Calculated properties

Calculations on NbScO₄ (#65) (+4.5% shear strain between [001] and [100]) with PBEsol yield a calculated band gap of 1.92 eV. In the lab, unstrained NbScO4 (monoclinic wolframite-type, P2/c) shows a band gap of 4.8 eV (powder, UV-vis diffuse reflectance). Calculations on InAg (#156) (+1.6% biaxial strain in the (0001) plane) with r2SCAN yield a calculated band gap of 0.00 eV.